{"formula": "tetragonal calcium titanate", "case": "under biaxial strain of +2% in the (001) plane", "xc": "DFT-PBE", "strain energy Es [meV/atom]": 8.002, "mean in-plane normal stress in the tension-positive convention [GPa]": 5.545}
{"formula": "F7Fe2KRb2", "sg": "No. 139", "xc": "PBE+U", "mean atomic volume [A^3/atom]": 16.7}
{"formula": "BaPd2SbBi", "sg": "Pmm2", "case": "-1.2% biaxial strain in the (001) plane", "xc": "SevenNet-0 (machine-learned potential)", "strain energy Es [meV/atom]": 1.461, "mean in-plane normal stress in the tension-positive convention [GPa]": -0.738}
{"formula": "SiSn", "sg": "No. 186", "case": "under uniaxial strain of +1% in the [1-100] direction", "xc": "DFT-PBEsol", "average lateral strain [%]": -0.217}
{"formula": "double perovskite AgAsCl6Cs2", "sg": "No. 225", "case": "under uniaxial strain of -1.2% in the [001] direction", "xc": "PET-MAD-S 1.6 (machine-learned potential)", "strain energy Es [meV/atom]": 0.517, "uniaxial stress (tension positive) [GPa]": -0.487}
{"formula": "wurtzite gallium arsenide", "xc": "PBEsol+D3(BJ)", "mean atomic volume [A^3/atom]": 22.4, "expt.": "GaAs (F-43m): volume = 22.59 Å³/atom (diffraction)"}
{"formula": "ZnSiN2", "sg": "P3m1", "xc": "MACE-MPA-0 (machine-learned potential)", "bulk modulus [GPa]": 165}
{"formula": "CuNd2S4", "sg": "No. 139", "xc": "DFT-PBEsol", "highest spin magnetic moment among all atomic sites [μB]": 2.939}
{"formula": "HfSe4Ta", "sg": "No. 187", "xc": "PBE+D3(BJ)", "C33 [GPa]": 55.82, "C44 [GPa]": 18.82, "Poisson's ratio (Hill)": 0.218}
{"formula": "GeO8Ti2Zr", "sg": "No. 35", "xc": "WC", "remark": "doubtful: it includes the strain energy of another functional's geometry", "formation energy from the elements [eV atom⁻¹]": -2.81}
{"formula": "Ag2GaTe4V", "sg": "No. 82", "xc": "DFT-PBE", "magnetic moment [μB/atom]": 0.25}
{"formula": "boron nitride (BN)", "sg": "No. 216", "xc": "DFT-HSE06", "calculated electronic band gap [eV]": 5.90, "expt.": "band gap = 6.4 eV (zincblende, 300 K, indirect)"}